Calculated properties

Q: What does r2SCAN+rVV10 give for RbFeZnAs2 (P42/mmc)?
A: The largest atomic moment is 3.25 μB, the magnetisation is 0.00 T and the lead of parallel spins over the best other order is -397 meV per magnetic atom.

Q: What does r²SCAN give for CrO (chromium(II) oxide) (P42/mmc)?
A: The largest atomic moment is 2.77 μB, the magnetisation is 0.00 T and the lead of parallel spins over the best other order is -316.7 meV per magnetic atom.

Task: estimate the r2SCAN+U result for CaNi(TeO3)2 (P-1).
Answer: largest atomic moment 1.70 μB, magnetisation 0.00 T and lead of parallel spins over the best other order -1 meV per magnetic atom

Q: What does r²SCAN give for LuZr2N2 (P-3m1)?
A: The largest atomic moment is 0.09 μB, the magnetisation is 0.09 T, the size of the spin polarisation at Fermi level is 7 % and the lead of parallel spins over the best other order is 2 meV per magnetic atom.

Q: What does r²SCAN give for Li3Ag2F10 (Cmm2)?
A: The largest atomic moment is 0.38 μB, the magnetisation is 0.00 T and the lead of parallel spins over the best other order is -30 meV per magnetic atom.

Task: estimate the PBE result for Ca2CoWO6 (P21/c).
Answer: largest atomic moment 2.46 μB, magnetisation 0.00 T and lead of parallel spins over the best other order -22 meV per magnetic atom

Q: What does r²SCAN give for Mn3Fe2B2 (C2/c)?
A: The largest atomic moment is 3.06 μB, the magnetisation is 2.11 T, the size of the spin polarisation at Fermi level is 23 % and the lead of parallel spins over the best other order is 9 meV per magnetic atom.

Task: estimate the r²SCAN result for ThMnCuSi2 (P42/mmc).
Answer: largest atomic moment 3.27 μB, magnetisation 0.45 T, size of the spin polarisation at Fermi level 37 % and lead of parallel spins over the best other order 55 meV per magnetic atom

Task: estimate the r2SCAN+U result for BaLaNiO4 (I4mm) (remark: the magnetic order is undecided).
Answer: largest atomic moment 1.25 μB, magnetisation 0.12 T, size of the spin polarisation at Fermi level 100 % and lead of parallel spins over the best other order 2.8 meV per magnetic atom

Task: estimate the r²SCAN result for Cr2V3Se6 (R-3).
Answer: largest atomic moment 2.87 μB, magnetisation 0.00 T and lead of parallel spins over the best other order -105 meV per magnetic atom

Q: What does r²SCAN give for Cu2Mn2O5 (C2/m)?
A: The largest atomic moment is 2.93 μB, the magnetisation is 0.58 T, the size of the spin polarisation at Fermi level is 100 % and the lead of parallel spins over the best other order is 8 meV per magnetic atom.

Task: estimate the r2SCAN+rVV10 result for Cs2FeCl4 (Pnma) (remark: the magnetic order is undecided).
Answer: largest atomic moment 3.37 μB, magnetisation 0.00 T and lead of parallel spins over the best other order -1 meV per magnetic atom

Q: What does r²SCAN give for KPdRhF6 (P4mm)?
A: The largest atomic moment is 1.05 μB, the magnetisation is 0.00 T, the size of the spin polarisation at Fermi level is 0.0 % and the lead of parallel spins over the best other order is -112 meV per magnetic atom.

Task: estimate the PBE result for AgRuF7 (Imma).
Answer: largest atomic moment 1.43 μB, magnetisation 0.00 T, size of the spin polarisation at Fermi level 0.0 % and lead of parallel spins over the best other order -14 meV per magnetic atom

Q: What does PBE+U give for Cr2SbO6 (P42/mnm)?
A: The largest atomic moment is 2.22 μB, the magnetisation is 0.60 T, the size of the spin polarisation at Fermi level is 100 % and the lead of parallel spins over the best other order is 35 meV per magnetic atom.

Q: What does r²SCAN give for BiFeO3 (bismuth ferrite) (Pna21)?
A: The largest atomic moment is 3.63 μB, the magnetisation is 0.00 T and the lead of parallel spins over the best other order is -213.4 meV per magnetic atom.
As measured, BiFeO3 (rhombohedral perovskite) has a saturation magnetisation of 0.00616 T (weak ferromagnetism of antiferromagnet, polycrystalline film on glass). As measured, BiFeO3 (rhombohedrally distorted perovskite, R3c) has an ordered moment of 4.11 μB (single crystal, for Fe).

Task: estimate the r2SCAN+U+rVV10 result for CrSbO4 (chromium antimonate) (P-421m).
Answer: largest atomic moment 2.41 μB, magnetisation 0.00 T and lead of parallel spins over the best other order -11 meV per magnetic atom

Task: estimate the r2SCAN+U result for CsMnI3 (P63/mmc).
Answer: largest atomic moment 4.62 μB, magnetisation 0.00 T and lead of parallel spins over the best other order -18 meV per magnetic atom
As measured, it has an ordered moment of 3.7 μB (powder, for Mn, neutron diffraction).

Q: What does r²SCAN give for LiCrTc2O6 (R3)?
A: The largest atomic moment is 2.37 μB, the magnetisation is 0.34 T and the lead of parallel spins over the best other order is -152 meV per magnetic atom.

Task: estimate the r²SCAN result for UB (Cmcm).
Answer: largest atomic moment 1.38 μB, magnetisation 0.74 T, size of the spin polarisation at Fermi level 30 % and lead of parallel spins over the best other order 9.2 meV per magnetic atom

Task: estimate the r²SCAN result for MnFeB (P4/mbm).
Answer: largest atomic moment 2.75 μB, size of the spin polarisation at Fermi level 21 % and lead of parallel spins over the best other order 82 meV per magnetic atom

Q: What does r²SCAN give for defect chalcopyrite manganese gallium selenide?
A: The largest atomic moment is 4.30 μB and the magnetisation is 0.00 T.
When MnGa2Se4 (I-4) is measured, the ordered moment is 4.8 μB (for Mn, neutron powder diffraction at 4.2 and 3 K).

Q: What does r²SCAN give for MgMnF6 (R-3) (remark: the magnetic order is undecided)?
A: The largest atomic moment is 2.43 μB, the magnetisation is 0.37 T and the lead of parallel spins over the best other order is 0.0 meV per magnetic atom.

Task: estimate the r2SCAN+U+rVV10 result for CuVOF5 (P4).
Answer: largest atomic moment 0.76 μB, magnetisation 0.00 T and lead of parallel spins over the best other order -86 meV per magnetic atom